* V₂O₅ (space group P2₁/c): DFT (LDA) (remark: doubtful: it includes the strain energy of another functional's geometry) formation energy -2.47 eV per atom; vs experiment: V2O5 (Pmmn): formation enthalpy = -1550 kJ/mol (298 K, Kubaschewski thermochemical tables)
* famatinite (Cu₃SbS₄), Te substituting for Cu (Te_Cu) (site 1 of 2), 1-in-12 replacement: DFT-PBEsol DOS near E_F (about ±0.4 eV) 0.378 states/eV per atom
* AlGaSe₃ (space group C2/m), two-dimensional structure, 2-layer stack: HSE06+D3(BJ) IP 6.63 eV
* Sc₆CN₂ (space group C2/m): DFT-PBEsol computed band gap 0.00 eV
* Ga₂PBi (110) (space group I-42d), 4.2 Å slab: HISS computed smallest direct gap 2.316 eV
* NbSe₂ (space group Cmcm): rVV10 DOS near E_F (about ±0.4 eV) 0.759 states/eV per atom
* Sc₄Y₄As₄BiSb₃ (space group R3m): PET-OMat-S (machine-learned potential) Voigt–Reuss–Hill shear modulus 36.13 GPa, Hill Young's modulus E_H 91.95 GPa, elastic stiffness c11 110.6 GPa, elastic stiffness c12 37.44 GPa, elastic stiffness c13 52.36 GPa, elastic stiffness c33 100.5 GPa
* Pb5Se4Te (space group I4/mmm), (100) surface, 8.7 Å film: DFT-PBEsol specific surface energy 0.33 J/m2
* Al₅GaNi₆ (space group Cmmm): DFT (r2SCAN) formation energy -0.63 eV per atom
* AlCu₂ (001) (space group I4₁/amd), 22.2 Å slab: HISS (remark: doubtful: it includes the strain energy of another functional's geometry) specific surface energy 1.52 J/m2
* MgGaSnN3 (space group Cc): r2SCAN+D3(BJ)-ATM+SOC computed widest gap in the density of states around E_F 1.687 eV, computed ε(lowest unoccupied) − ε(highest occupied) 1.687 eV
* AuIr₂Te₄ (space group Fd-3m), neutral Te monovacancy (V_Te), pure-element reservoirs, 56-atom supercell: optB88-vdW (remark: doubtful: it includes the strain energy of another functional's geometry) formation energy 2.91 eV